Simulation summary

## Cr<sub>3</sub>CoB<sub>2</sub> (chromium cobalt boride) (Fmm2)
r2SCAN results
formation enthalpy: -0.19 eV/atom

## Cs<sub>2</sub>O (cesium oxide) (Pnnm)
r2SCAN results
formation enthalpy: -1.06 eV/atom
observed: Cs2O (hexagonal, R-3m): formation enthalpy = -346 kJ/mol (298 K)

## La-Ni-Sn compound LaNi<sub>2</sub>Sn<sub>2</sub> (P4/nmm)
PBE results
formation enthalpy: -0.56 eV/atom

## Zr<sub>2</sub>BI (P6<sub>3</sub>/mmc), ISPIN = 1
r2SCAN results
formation enthalpy: -0.75 eV/atom

## EuGaBO<sub>4</sub> (P6<sub>3</sub>)
r2SCAN results
formation enthalpy: -2.60 eV/atom

## Co<sub>3</sub>Sb<sub>4</sub>O<sub>6</sub>F<sub>6</sub> (I-43m)
r2SCAN results
formation enthalpy: -1.80 eV/atom

## CdPdCl6 (R3)
r²SCAN+rVV10 results
formation enthalpy: -0.92 eV/atom

## RbPO3 (Pnma)
r2SCAN results
formation enthalpy: -2.44 eV/atom
observed: RbPO3 (P21/c): formation enthalpy = -1237 kJ/mol (298.15 K, National Bureau of Standards evaluation of decomposition pressures)

## V-Re compound V<sub>3</sub>Re (Fm-3m)
r2SCAN results
formation enthalpy: -0.31 eV/atom

## KOH (R3m)
r²SCAN+rVV10 results
formation enthalpy: -1.43 eV/atom
observed: KOH (P21/m): formation enthalpy = -1.468 eV/atom (298 K)

## RbFe<sub>2</sub>TaS<sub>4</sub> (rubidium iron tantalum sulfide) (Cm)
r²SCAN+rVV10 results
formation enthalpy: -0.91 eV/atom

## Na<sub>2</sub>CdO<sub>2</sub> (sodium cadmium oxide) (Pbcn)
r2SCAN results
formation enthalpy: -1.34 eV/atom